DFT results

## tetragonal Ga₂AlAs₃ (space group I-4m2, tetragonal)
evGW0@r2SCAN results
computed minimum direct band gap: 2.004 eV

## orthorhombic AuCu₂Al (space group Pmmm, orthorhombic)
r²SCAN results
volume: 13.7 Å³/atom

## orthorhombic TaNb₂Cr₂Mo (space group Cmmm, orthorhombic), under biaxial strain of +2.4% in the (010) plane
r²SCAN results
average DOS within approximately ±0.2 eV of the Fermi level: 0.798 states/eV per atom
strain energy per atom: 16.72 meV per atom
average in-plane normal stress (+ tensile, − compressive): 6.845 GPa

## orthorhombic BePbS₂ (space group Pmc2₁, orthorhombic)
PET-MAD-S 1.6 (machine-learned potential) results
remark: without LO-TO splitting
top zone-centre optical mode: 576 cm^-1

## tetragonal CaAl₂S₄ (space group P-42m, tetragonal)
MS2 results
remark: doubtful
hole eff. mass (directional harmonic avg.): 1.180 m₀

## hexagonal SrCaNCl (space group P6₃mc, hexagonal)
v2-sregTM results
computed minimum direct band gap: 2.230 eV

## rhombohedral PdPbF₆ (space group R-3, rhombohedral)
HSE results
remark: doubtful: it relaxed to a cell whose proportions differ from the given one's by over 8%
electron effective mass m*: 0.85 m₀

## trigonal NaInTiF₆ (space group P312, trigonal)
PET-MAD-S 1.6 (machine-learned potential) results
lowest Γ-point phonon frequency excluding acoustic modes (imaginary reported as negative): 42.14 cm^-1

## monoclinic Pt₃Si (space group C2/m, monoclinic)
GGA-PBEsol results
average DOS within approximately ±0.4 eV of the Fermi level: 0.328 states/eV per atom

## rhombohedral SrAg₂Cu (space group R3m, rhombohedral)
GGA-PBEsol results
remark: without LO-TO splitting
top zone-centre optical mode: 186 cm^-1

## orthorhombic Ag₃Sb (space group Pmmn, orthorhombic)
GGA-PBEsol results
average DOS within approximately ±0.4 eV of the Fermi level: 0.243 states/eV per atom

## Ta3Nb2Au (space group P4/mmm)
HSE results
volume: 17.8 Å³/atom

## SnSi2Ge3 (space group Cm), -1% biaxial strain in the (001) plane
GFN1-xTB (tight binding) results
strain energy per atom: 1.863 meV per atom
average in-plane normal stress (+ tensile, − compressive): -1.209 GPa

## rhombohedral B₄N₂PAs (space group R3m, rhombohedral)
PET-MAD-S 1.6 (machine-learned potential) results
C44: 160.6 GPa
Poisson's ratio (Voigt–Reuss–Hill average): 0.247
hardness (Vickers, empirical estimate): 19.38 GPa
isotropic aggregate V_P: 9.774 km s⁻¹
transverse sound velocity v_t of the polycrystalline aggregate: 5.666 km s⁻¹
Θ_D (elastic): 893.5 K

## Mg6Si2N (space group Fm-3m)
GGA-PBEsol results
computed band gap: 0.00 eV

## monoclinic BiSbTe₅ (space group Cm, monoclinic)
DFT-LDA results
remark: without LO-TO splitting
top zone-centre optical mode: 163 cm^-1

## trigonal AuB (space group P-3m1, trigonal)
r²SCAN results
average DOS within approximately ±0.2 eV of the Fermi level: 0.335 states/eV per atom
mean Fermi velocity ⟨v_F⟩: 8.656 10⁵ m/s

## MgZrIrIn (space group F-43m), +3% uniaxial strain along [110], other dimensions held
GGA-PBEsol results
remark: doubtful
static dielectric constant κ: 40.5

## tetragonal Ba₂HfS₂Se₂ (space group I4/mmm, tetragonal), +2.4% biaxial strain parallel to (001), zero out-of-plane strain
SG4 results
lowest Γ-point phonon frequency excluding acoustic modes (imaginary reported as negative): 46.31 cm^-1

## Sn2S3 (space group C2/m)
RPA@r2SCAN results
formation energy: -0.49 eV per atom
measured: Sn2S3 (Pnma): formation enthalpy = -254.5 kJ/mol (powder, 298 K, Knudsen effusion mass loss)

## tetragonal MgZrZn₆ (space group P4/mmm, tetragonal)
PET-OMat-S (machine-learned potential) results
lowest Γ-point phonon frequency excluding acoustic modes (imaginary reported as negative): 81.77 cm^-1

## monoclinic ordered Al₀.₅Ga₀.₅S (space group Cm, monoclinic)
rVV10 results
hole eff. mass (directional harmonic avg.): 1.273 m₀
G_Hill: 17.20 GPa
VRH Young's modulus: 43.54 GPa
Poisson's ratio (Voigt–Reuss–Hill average): 0.266

## orthorhombic Lu₂S₂Se (space group Immm, orthorhombic)
r²SCAN results
volume: 25.6 Å³/atom

## TiMo2 (space group Cmmm)
GGA-PBEsol results
volume: 15.3 Å³/atom